DFT results

## rock-salt RbBr (Fm-3m)
BLYP results
highest zone-center phonon frequency with LO-TO splitting: 111 cm-1
zone-center LO phonon frequency: 111 cm-1
observed: zone-centre LO phonon = 129 cm⁻¹

## K6Yb3P5S20 (C2/c)
r²SCAN+D3 results
net spin moment: 0.03 μB per atom

## Rb3Sb2Br9 (P-3m1)
r²SCANh results
lattice constant a: 7.867 Å
lattice constant c: 9.687 Å
observed: a = 7.939, c = 9.718 Å (diffraction)

## K3SmGa3B12S12I (P6322)
revPBE results
remark: 4f levels left out
computed band gap E_g: 2.49 eV
observed: optical gap = 2.35 eV (diffuse reflectance)

## zircon-type dysprosium orthovanadate
optB88-vdW results
average volume per atom: 13.4 A^3/atom
observed: volume = 13.42 Å³/atom (diffraction)

## V5Ge3 (I4/mcm)
revPBE results
average volume per atom: 14.1 A^3/atom
observed: V5Ge3 (P63/mcm): volume = 14.23 Å³/atom (diffraction)

## iron(II) metasilicate (Pbca, orthorhombic)
r²SCAN+U results
isotropic shear modulus: 54.1 GPa
polycrystalline Young's modulus E: 136 GPa
ν (polycrystalline): 0.256
single-crystal elastic constant C11: 154 GPa
single-crystal elastic constant C12: 62.8 GPa
single-crystal elastic constant C13: 39.3 GPa
observed: shear modulus = 52 GPa (295 K, Voigt-Reuss-Hill average of measured elastic constants), Poisson's ratio = 0.28 (295 K, Voigt-Reuss-Hill average of measured elastic constants)

## MnNa2Ge2Se6 (I4/mcm, tetragonal)
vdW-DF3-opt2 results
formation enthalpy: -0.54 eV atom⁻¹

## rock-salt zirconium monocarbide (Fm-3m, cubic)
rVV10 results
formation enthalpy: -0.82 eV atom⁻¹
observed: formation enthalpy = -197 kJ/mol (cubic)

## Tl2CdSnSe4 (I-42m), on the r2SCAN+rVV10 structure
QSGW results
computed band gap E_g: 1.91 eV
observed: band gap = 1.39 eV (optical)

## alamosite (lead(II) metasilicate)
B3LYP results
computed minimum direct band gap: 4.75 eV

## dipotassium tetraborate (P-1, triclinic)
r²SCAN+D4 results
average volume per atom: 11.8 A^3/atom
observed: volume = 11.92 Å³/atom (diffraction)

## rutile nickel difluoride (P42/mnm, tetragonal)
PBE+D3 results
remark: D3 may have made this false
average volume per atom: 11.3 A^3/atom
observed: volume = 11.11 Å³/atom (diffraction)

## CCoTS (I-42m, tetragonal)
AM05 results
spin contribution to the Co magnetic moment: 1.77 μ_B

## tetraberyllium boride (P4/nmm, tetragonal)
DFT (LDA) results
isotropic shear modulus: 161 GPa
polycrystalline Young's modulus E: 355 GPa
ν (polycrystalline): 0.101
single-crystal elastic constant C11: 398 GPa
single-crystal elastic constant C12: -14.5 GPa
single-crystal elastic constant C13: 57.9 GPa
observed: shear modulus = 135 GPa (ceramic, contains BeO and BeB2 impurities and some porosity), Poisson's ratio = 0.094 (ceramic, 1.5% voids)

## calcium diiodide (P-3m1, trigonal), on the r2SCAN+rVV10 structure
DFT-HSE06 results
computed minimum direct band gap: 5.21 eV

## delafossite CuFeO2 (R-3m)
optB86b-vdW results
remark: the same as without the splitting, since it is a metal in optB86b-vdW
highest zone-center phonon frequency with LO-TO splitting: 672 cm-1

## ZnCr2Se4 (Fd-3m), on the r2SCAN structure
r²SCANh results
computed band gap E_g: 1.28 eV
observed: optical gap = 1.28 eV (spinel, absorption edge)

## A-type Pr2O3 (P-3m1)
LAK results
lattice constant a: 3.912 Å
lattice constant c: 6.194 Å
observed: a = 3.854, c = 6.007 Å (powder X-ray diffraction)

## gamma′-trinickel aluminide
vdW-DF3-opt2 results
spin contribution to the Ni magnetic moment: 0.26 μ_B
observed: ordered moment = 0.075 μB (cubic Cu3Au type (L1_2), for Ni, magnetisation)

## gadolinium hexaboride (Pm-3m, cubic)
HSE06+D3 results
bulk modulus K: 190 GPa
observed: bulk modulus = 190 GPa (single crystal, 298 K, X-ray compression)

## cesium mercury selenide Cs2HgSe2 (Pbam, orthorhombic)
r²SCAN+D3 results
formation enthalpy: -1.05 eV atom⁻¹

## lithium yttrium fluoride (I41/a, tetragonal)
rev-vdW-DF2 results
isotropic shear modulus: 32.6 GPa
polycrystalline Young's modulus E: 86.5 GPa
ν (polycrystalline): 0.326
single-crystal elastic constant C11: 119 GPa
single-crystal elastic constant C12: 55.8 GPa
single-crystal elastic constant C13: 60.6 GPa
observed: shear modulus = 32 GPa, Young's modulus = 75.8 GPa (tetragonal), Poisson's ratio = 0.33 (laser rod material), C11 = 121 GPa (single crystal), C12 = 60.9 GPa (ultrasonic), C13 = 52.6 GPa (single crystal)

## rock-salt caesium fluoride (Fm-3m, cubic)
DFT-PBE results
single-crystal elastic constant C33: 37.4 GPa
single-crystal elastic constant C44: 8.0 GPa
single-crystal elastic constant C66: 8.0 GPa
observed: C44 = 7.03 GPa (NaCl structure, single crystal, 298 K, adiabatic, ultrasonic)